Computed values

At the r²SCAN level, PdNiGe2 (space group Pmc21) (remark: doubtful: it includes the strain energy of another functional's geometry) shows an E_form of -0.34 eV per atom. According to HSE06@PBE, a sheet of GaS (two layers, parallel, S over S) has a calculated energy gap of 3.02 eV. At the rev-vdW-DF2 level, a two-dimensional structure of carbon (C) (2L, parallel orientation, C eclipsing C) shows a unit-cell parameter a of 2.465 angstrom, a mean nearest-neighbour (NN) spacing of 1.423 angstrom, a distance between the outermost atomic planes of 3.564 angstrom and an interlayer separation d (center to center) of 3.564 angstrom. According to PBEsol, Pb2Sn2Se2TeS (space group P4/mmm) (2 + 2 superlattice) has a theoretical density of 7.172 g/cm³, a mean nearest-neighbour (NN) spacing of 2.972 angstrom, a unit-cell parameter a of 4.301 angstrom, a length of lattice vector c of 24.27 angstrom, a Te–neighbour distance averaged over the 6 closest atoms of 3.083 angstrom and a S–neighbour distance averaged over the 6 closest atoms of 2.996 angstrom. According to PBEsol, 2H-CuScO2 (space group P63/mmc) has an atomic volume of 12.5 Å³ per atom. Experimentally, CuScO2 (P63/mmc) has a volume of 12.79 Å³/atom (250 K, diffraction). According to SCAN, A-type yttrium oxide has a calculated energy gap of 4.70 eV. As measured, Y2O3 (cubic, Ia-3) has a band gap of 5.6 eV. At the PBE level, Bi₂Ca (space group Cmcm) shows a near-Fermi-level density of states (DOS, window half-width ≈ 0.4 eV) of 0.383 states/eV per atom. According to PBE+D3(BJ), a two-dimensional structure of Sb₂SeTe₂ (180°-twisted bilayer, Te-on-Se stacking) (remark: doubtful) has an electron affinity χ of 4.96 eV. At the MACE-MPA-0 (machine-learned potential) level, ordered Ta₀.₅Nb₀.₅N (space group P6̄m2) shows an E_form of -1.09 eV per atom. According to PBE, PtAu (space group P4/mmm) (1 + 1 superlattice) has a Drude plasma energy ħω_p averaged over directions of 6.694 eV, a ħω_p,ab of 6.880 eV, a ħω_p,c of 6.306 eV, an orientationally averaged ρλ figure of merit of 7.838 10⁻¹⁶ Ω m², a resistivity–mean free path product in the basal plane of 7.190 10⁻¹⁶ Ω m² and a ρλ figure of merit for c-axis transport of 9.565 10⁻¹⁶ Ω m². At the PET-OMAD-S (machine-learned potential) level, NbTaPSbS₂ (space group Cm) (superlattice with a 1 + 1 repeat) shows an atomic volume of 18.6 Å³ per atom. At the LDA level, a two-dimensional structure of tantalum diselenide (TaSe₂) (2L, parallel orientation, Se eclipsing Se) shows a near-Fermi-level density of states (DOS, window half-width ≈ 0.2 eV) of 0.816 states/eV per atom. According to HSE06@PBE, MoWS3Se (space group P3m1) (1 + 1 superlattice) has a calculated energy gap of 1.21 eV. At the PBE level, ordered Cd₀.₅Hg₀.₅S (space group P3m1) (superlattice with a 4 + 4 repeat) shows an atomic volume of 26.5 Å³ per atom. At the LDA level, WNbS₂Se₂ (space group Pm) (superlattice with a 1 + 1 repeat) shows a near-Fermi-level density of states (DOS, window half-width ≈ 0.4 eV) of 0.369 states/eV per atom. At the r²SCAN+rVV10 level, NiCoMn (space group I4mm) (remark: doubtful) shows a calculated energy gap of 0.00 eV. At the MACE-MPA-0 (machine-learned potential) level, Cu₄O₂SeS (space group P2₁) (superlattice with a 2 + 2 repeat) (remark: doubtful) shows a shear modulus (VRH average) of 10.33 GPa, an isotropic Young's modulus in the Voigt–Reuss–Hill (VRH) scheme of 29.78 GPa, a polycrystalline Poisson's ratio ν (Hill average) of 0.441, a polycrystalline P-wave velocity of 4.182 km s⁻¹, a v_t (polycrystal) of 1.354 km s⁻¹ and a Debye temperature from elastic constants of 187.6 K. According to GW (G0W0@PBE), 3R-molybdenum diselenide (space group R3m) has a calculated energy gap of 1.03 eV. Experiment gives MoSe2 (3-layer polytype, R3m) an optical gap of 1.51 eV (nanostructure, 2 layers, photoluminescence). At the PBE level, PtNiFe₄B₆ (space group C2/m) (superlattice with a 2 + 2 repeat) shows an atomic volume of 8.4 Å³ per atom. At the PET-OMat-S (machine-learned potential) level, CrHfN₂ (space group P3̄m1) shows an E_form of -0.93 eV per atom. At the PBEsol level, ZrVSiGe (space group Pmm2) shows a near-Fermi-level density of states (DOS, window half-width ≈ 0.4 eV) of 0.809 states/eV per atom. At the LDA level, La₂CF (space group R3̄m) shows an E_form of -1.58 eV per atom. At the SevenNet-0 (machine-learned potential) level, CoAgCu2 (space group I4/mmm) (remark: not the ground state; doubtful: it relaxed to a cell whose proportions differ from the given one's by over 8%) shows an atomic volume of 13.4 Å³ per atom. According to PBE, defect chalcopyrite cadmium thiogallate has a unit-cell parameter a of 5.640 angstrom, a length of lattice vector c of 10.36 angstrom, a theoretical density of 3.831 g/cm³, a mean nearest-neighbour (NN) spacing of 2.346 angstrom and a Ga–neighbour distance averaged over the 4 closest atoms of 2.311 angstrom. As measured, CdGa2S4 (I-4) has a = 5.577, c = 10.08 Å (thiogallate) and a density of 4.03 g/cm³ (defect chalcopyrite). According to PBE, Hf₄CN₃ (space group C2/m) has an E_form of -1.73 eV per atom. At the PBEsol level, AgNaO (space group P4/nmm) (superlattice with a 1 + 1 repeat) shows an E_form of -0.51 eV per atom. At the PET-MAD-S 1.6 (machine-learned potential) level, Hg₂ZnSTe₂ (space group P3m1) shows a shear modulus (VRH average) of 13.42 GPa, an isotropic Young's modulus in the Voigt–Reuss–Hill (VRH) scheme of 36.63 GPa, a C11 of 58.78 GPa, a C12 of 35.24 GPa, a C13 of 33.43 GPa and a C33 of 89.09 GPa. At the PBEsol level, AlGaSb2 (space group P3m1) shows an atomic volume of 28.9 Å³ per atom. At the PBE level, TiZrSr₂O₆ (space group P4/mmm) (superlattice with a 1 + 1 repeat) (remark: doubtful) shows a hole eff. mass (directional harmonic avg.) of 1.402 m₀. At the PET-OMat-S (machine-learned potential) level, Zn₂HgCdSe₂Te₂ (space group Pm) (superlattice with a 1 + 1 repeat) shows a shear modulus (VRH average) of 17.90 GPa, an isotropic Young's modulus in the Voigt–Reuss–Hill (VRH) scheme of 47.00 GPa, a polycrystalline Poisson's ratio ν (Hill average) of 0.313, a polycrystalline P-wave velocity of 3.322 km s⁻¹, a v_t (polycrystal) of 1.734 km s⁻¹ and a Debye temperature from elastic constants of 186.2 K. According to r²SCAN, Ag2InGaSe4 (space group I-4) (1 + 1 superlattice) has an E_form of -0.54 eV per atom. At the PBE level, Ba2Sr2TeSe3 (space group P4/mmm) (1 + 1 superlattice) shows a hole eff. mass (directional harmonic avg.) of 0.423 m₀.